Computed values

Zn<sub>2</sub>Hg<sub>3</sub>STe<sub>4</sub> (Cm)
functional: Stillinger-Weber (force field)
volume: 29.6 Å³ per atom

Ca<sub>4</sub>N<sub>2</sub>ClI (R-3m), +1.2% isotropic strain within the (11-20) plane
functional: GAM
volume: 22.3 Å³ per atom

Ba<sub>3</sub>In<sub>2</sub>O<sub>6</sub> (I4/mmm), +2% isotropic strain within the (110) plane
functional: PBEsol
volume: 17.5 Å³ per atom
measured: unstrained Ba3In2O6 (I4/mmm): volume 17.33 Å³/atom (diffraction)

NaKAuP (Ama2)
functional: BEEF-vdW
volume: 26.5 Å³ per atom

perovskite KZnF3 (Pm-3m), at 20 GPa
functional: TPSS
volume: 11.5 Å³ per atom
measured: KZnF3 (Pm-3m) at ambient pressure: volume 13.29 Å³/atom (diffraction)

W<sub>3</sub>RuN<sub>4</sub> (P-3m1)
functional: PET-MAD-S 1.6 (machine-learned potential)
volume: 10.1 Å³ per atom

Al3InN2PAs (Pmm2)
functional: PBEsol
volume: 16.4 Å³ per atom

γ-silicon nitride
functional: SCAN
volume: 8.2 Å³ per atom
measured: Si3N4 (P63/m): volume 10.39 Å³/atom (200 K, diffraction)

KBaAs (P6<sub>3</sub>/mmc)
functional: HSE06
volume: 33.5 Å³ per atom

germanium disulfide (Fdd2)
functional: PET-OMAD-S (machine-learned potential)
volume: 27.5 Å³ per atom
measured: volume 24.82 Å³/atom (diffraction)

AgZnCl<sub>3</sub> (Cmc2<sub>1</sub>)
functional: vdW-DF2
volume: 26.5 Å³ per atom

Cs2MgCl4 (I4/mmm)
functional: HSE06
volume: 31.9 Å³ per atom
measured: Cs2MgCl4 (Pnma): volume 34.72 Å³/atom (diffraction)

InGa<sub>3</sub>P<sub>2</sub>As<sub>2</sub> (P3m1), 4 GPa
functional: PBEsol
volume: 21.6 Å³ per atom

InGa<sub>3</sub>NP<sub>2</sub>As (Pmm2)
functional: PBEsol
volume: 19.4 Å³ per atom

MgZn3Te4 (R3m)
functional: HSE06
volume: 30.2 Å³ per atom

Cd<sub>2</sub>Hg<sub>3</sub>Te<sub>5</sub> (R3m)
functional: PBEsol+D3(BJ)
volume: 33.4 Å³ per atom